[HSE] B2 MgO, external pressure of 4 GPa: theoretical E_gap = 4.50 eV; vs expt.: MgO (rock salt, Fm-3m) at ambient pressure: band gap 7.83 eV
[PET-MAD-S 1.6 (machine-learned potential)] In4CuIrBa2 [Amm2, orthorhombic]: formation energy from the elements = -0.46 eV atom⁻¹
[BEEF-vdW] Cu5Hg [Amm2, orthorhombic]: formation energy from the elements = 0.16 eV atom⁻¹
[GGA-PBEsol] Ni4Pt2Fe3Mn3 [P2/m, monoclinic]: unit-cell parameter a = 7.463 Å, cell parameter along the b axis = 2.651 Å, c-axis lattice parameter = 7.863 Å, mass density = 10.88 g cm⁻³, ⟨dNN⟩ = 2.494 Å, β (conventional cell) = 110.1 deg
[HLE16] Lu6TeO12 [R-3, rhombohedral], using the Bi6TeO12 cell parameters: hole effective mass mh* harmonically averaged over directions = 4.229 mₑ
[r2SCAN+D3(BJ)] C10H4Bi2S2 [P21/c, monoclinic], (001) plane strained biaxially by +2%, remaining dimensions unchanged: density of states within about 0.4 eV of the Fermi energy = 0.096 states/eV per atom, total energy per atom referenced to zero strain = 2.321 meV per atom, average in-plane stress (σxx + σyy)/2 (tensile > 0) = 1.248 GPa
[r²SCAN] Sn2InCuO6 [R3, rhombohedral], +2% [11-20] uniaxial strain: theoretical E_gap = 0.00 eV
[GGA-PBEsol] HfAlScMgO6 [R3, rhombohedral], using the MgAlGaHfO6 cell parameters: C33 = 296.2 GPa, C44 = 99.66 GPa, Poisson's ratio (Voigt–Reuss–Hill average) = 0.312, longitudinal sound velocity vl (polycrystalline) = 7.705 km/s, vt (polycrystal) = 4.027 km/s, ΘD (elastic) = 620.3 K
[WC] RuPtCoAl3 [P4mm]: density of states within about 0.2 eV of the Fermi energy = 0.334 states/eV per atom, spin polarisation of the electronic states near the Fermi level = 6.77 %, max. atomic spin moment ms = 0.337 μ_B
[HSE06+D3(BJ)] C6H6 [Pbca, orthorhombic], (010) biaxial strain, ε = +2.25%: theoretical smallest direct gap = 5.452 eV, hole effective mass mh* harmonically averaged over directions = 2.294 mₑ, total energy per atom referenced to zero strain = 0.291 meV per atom, average in-plane stress (σxx + σyy)/2 (tensile > 0) = 0.208 GPa; vs expt.: unstrained C6H6 (Pbca): band gap 7.6 eV (lower end of the quoted range of measured gaps)
[MACE-MPA-0 (machine-learned potential)] GaCo4Ni3 [P4/mmm, tetragonal]: formation energy from the elements = -0.05 eV atom⁻¹
[rSCAN] Na2KCsTe2 [I-4m2, tetragonal] (remark: doubtful: it includes the strain energy of another functional's geometry): formation energy from the elements = -1.18 eV atom⁻¹
[GGA-PBEsol] BaSrAs [I4/mmm, tetragonal]: formation energy from the elements = -0.84 eV atom⁻¹
[r²SCAN] Cu2LuO4 [I41/a, tetragonal]: unit-cell parameter a = 5.576 Å, c-axis lattice parameter = 9.509 Å, mass density = 8.223 g cm⁻³, ⟨dNN⟩ = 1.940 Å
[r²SCAN] NbHfPb2O6 [I4/mmm, tetragonal]: average volume per atom = 13.7 Å3/atom
[BEEF-vdW] VTl2F4 [I4/mmm] (remark: doubtful: it includes the strain energy of another functional's geometry): formation energy from the elements = -2.22 eV atom⁻¹
[PBEsol+SOC] GaPd2Zr [Fm-3m, cubic]: density of states within about 0.2 eV of the Fermi energy = 0.653 states/eV per atom
[HSE] AgC2N3 [Cmcm, orthorhombic], +2% strain along [001], no Poisson relaxation: theoretical E_gap = 4.04 eV
[PBEsol+DMFT] Cu3Ir2Mo3 [R32, rhombohedral]: theoretical E_gap = 0.00 eV
[sX-LDA] Pd4La2GeSb3 [P-4m2, tetragonal]: theoretical E_gap = 0.00 eV
[HSE] Zn4PbSSe4 [I-4m2, tetragonal]: theoretical smallest direct gap = 2.214 eV
[SevenNet-l3i5 (machine-learned potential)] Hf5MoIr4 [P4/mmm]: bulk modulus B = 177 GPa
[PBEsol+D3] HgCd2MgS4 [P3m1, trigonal], using the MgCd2HgSe4 cell parameters: theoretical smallest direct gap = 0.751 eV
[GGA-PBEsol] VAg5Zn4 [P4/mmm]: net spin moment = 0.04 μB per atom
[PBEsol+DMFT] Ni7Re [Fm-3m, cubic]: long-time d-shell moment in the paramagnet (maximum over sites) = 0.477 μ_B, largest unscreened (instantaneous) d-shell local moment = 1.046 μ_B, quasiparticle mass enhancement 1/Z = 1.659
[GGA-PBEsol] In8NAs7 [R3], +1.5% shear strain between [1-100] and [0001]: total energy per atom referenced to zero strain = 0.438 meV per atom, shear stress component = 0.380 GPa
[GGA-PBEsol] BaSrCl4 [P4/mmm], +0.8% biaxial strain in the (110) plane: hole effective mass mh* harmonically averaged over directions = 1.068 mₑ, total energy per atom referenced to zero strain = 0.782 meV per atom, average in-plane stress (σxx + σyy)/2 (tensile > 0) = 0.559 GPa
[PET-OMAD-S+D3(BJ) (machine-learned potential)] CS2 [P42/mnm, tetragonal], external pressure of 0.5 GPa: average volume per atom = 22.3 Å3/atom
[LDA] BiCa2KO5 [Immm, orthorhombic] (remark: doubtful): hole effective mass mh* harmonically averaged over directions = 2.026 mₑ
[r²SCAN] In4NAsSb2 [P3m1]: average volume per atom = 28.2 Å3/atom
[r²SCAN] CoTaSc2 [Imm2, orthorhombic], (010) biaxial strain, ε = -1%: average volume per atom = 17.9 Å3/atom
[LDA] CH7P7O4 [Pc, monoclinic], (100) plane strained biaxially by +2%, remaining dimensions unchanged: theoretical smallest direct gap = 1.298 eV